Calculated properties

1. monoclinic Ba2 Bi1 O6 Sb1 (No. 12), La-on-Ba substitution (La<sub>Ba</sub>), at the defect's most favorable μ limit: r2SCAN with HSE06 band edges formation energy with Fermi level in mid gap 0.80 eV
2. LaCuOSe (P4/nmm), on the r2SCAN structure: HLE17 calculated least direct gap 1.55 eV; vs measured: band gap 2.8 eV (direct)
3. Ti<sub>0.9</sub>Sr<sub>0.1</sub>O<sub>1.9</sub> gate dielectric on gallium nitride: r²SCAN (remark: a learned potential made the glass) insulator density 3.517 g/cm³, insulator's optical permittivity 4.498
4. monoclinic lanthanum gold telluride LaAuTe<sub>2</sub> (No. 6): r2SCAN+rVV10 quadrupole coupling size (Au) 670 MHz, highest NQR line (Au) 336 MHz
5. NbCu₂KSe₄ (Ama2), Ho substituting for Cu, site 4b at 0.25 0.39 0.25: DD-RSH-CAM (remark: 4f levels left out) transition level above valence band (+2/+1) 1.23 eV, transition level below conduction band (+2/+1) 1.50 eV, transition level above valence band (+1/0) 1.76 eV, transition level below conduction band (+1/0) 0.97 eV, transition level above valence band (0/-1) 2.31 eV, transition level below conduction band (0/-1) 0.41 eV
6. monoclinic sodium mercury iridium oxide Na<sub>2</sub>Hg<sub>2</sub>IrO<sub>6</sub> (No. 12): r²SCAN field gradient Vzz (Hg) -63.9 ×10²¹ V/m², field gradient's asymmetry (Hg) 0.16
7. Bi2Se3 on MoSi2N4: r2SCAN+rVV10 with HSE06 band edges (remark: this method failed a lab check: barrier for holes) hole barrier from the lower sheet into the upper 0.305 eV
8. rhombohedral Ca1 Hf4 O24 P6 (No. 148), at a temperature of 300 K: r²SCAN lattice thermal conductivity (c) 1.2 W/(m K)
9. monoclinic calcium hafnium zirconium nitride Ca<sub>3</sub>HfZr<sub>2</sub>N<sub>6</sub> (No. 12), Nb-on-Zr substitution (Nb<sub>Zr</sub>): r2SCAN with HSE06 band edges (remark: further charges may be stable) transition level above valence band (+1/0) 1.41 eV, transition level below conduction band (+1/0) 0.00 eV
10. orthorhombic SrPtGa intermetallic (No. 62): r²SCAN field gradient Vzz (Pt) 16.5 ×10²¹ V/m², field gradient's asymmetry (Pt) 0.06
11. tetragonal WFeNi<sub>2</sub> intermetallic (No. 139): r2SCAN + SOC orbital moments (spins along c, W) 0.033 μB, orbital moments (spins along a, W) 0.002 μB, orbital moments (spins along a, Ni) 0.017 μB
12. orthorhombic rubidium arsenide Rb<sub>2</sub>As<sub>3</sub> (No. 69), mobile electrons: HSE06 + SOC Seebeck coefficient at 600 K (doping 1e+18 per cm³) -712 μV/K, Seebeck coefficient at 600 K (doping 1e+19 per cm³) -516 μV/K, Seebeck coefficient at 600 K (doping 1e+20 per cm³) -324 μV/K, Seebeck coefficient at 600 K (doping 1e+21 per cm³) -159 μV/K
13. tetragonal potassium copper palladium fluoride K<sub>4</sub>Cu<sub>3</sub>PdF<sub>12</sub> (No. 131): r2SCAN+U formation energy -2.33 eV per atom
14. orthorhombic lanthanum gold sulfide LaAuS<sub>2</sub> (No. 58): GW (G0W0@r2SCAN) calculated least direct gap 2.75 eV, calculated band gap with spin-orbit coupling 2.45 eV, calculated least direct gap with spin-orbit coupling 2.45 eV
15. tetragonal TiV<sub>2</sub>Ni<sub>9</sub> intermetallic (No. 123): r2SCAN + SOC magnetic anisotropy constant -0.084 MJ/m³, magnetic anisotropy energy -0.035 meV per magnetic atom
16. trigonal Cl7 Te1 Ti3 (No. 156): r2SCAN+U+rVV10 shifted to the HSE06 gap refractive index at 589 nm (across c) 2.48, refractive index at 589 nm (along c) 2.15
17. GeIrSe4 (C2/m): r2SCAN+rVV10 quadrupole coupling size (Ir) 171 MHz, highest NQR line (Ir) 85.9 MHz
18. Ba2SrOs3O12 (R-3m): r²SCAN electrons per atom (filled shells, Ba 5p) 5.9, band centre from the valence band top (filled shells, Ba 5p) -12.36 eV, electrons per atom (filled shells, Os 5d) 5.1, band centre from the valence band top (filled shells, Os 5d) -5.40 eV, electrons per atom (filled shells, O 2p) 4.9, band centre from the valence band top (filled shells, O 2p) -4.24 eV
19. Sr<sub>5</sub>Si<sub>3</sub> on top of InGaAs<sub>2</sub>(110): r2SCAN with HSE06 band edges (remark: this method failed its lab check) electron barrier -0.09 eV, hole barrier 0.61 eV
20. A15 V<sub>3</sub>Si (No. 223): PBE0 formation energy -0.55 eV per atom; vs measured: formation enthalpy -186 kJ/mol
21. tetragonal chromium vanadium oxide CrV<sub>3</sub>O<sub>10</sub> (No. 115): r²SCAN Curie temperature 121 K, spin wave stiffness 349 meV Å², exchange stiffness 0.82 pJ/m
22. RbCdAuSe2 (Cmme): r2SCAN+rVV10 field gradient Vzz (Au) -47.6 ×10²¹ V/m², field gradient's asymmetry (Au) 0.45, quadrupole coupling size (Au) 629 MHz, highest NQR line (Au) 325 MHz
23. KTlO2 (R-3m), Cl on O's site: r2SCAN with HSE06 band edges (remark: further charges may be stable) transition level above valence band (+1/0) 2.05 eV
24. lanthanum bismuthide (100)/trigonal germanium dioxide (10-11): r2SCAN+rVV10 (remark: this method failed a lab check: work of separation) work of separation 1.38 J/m²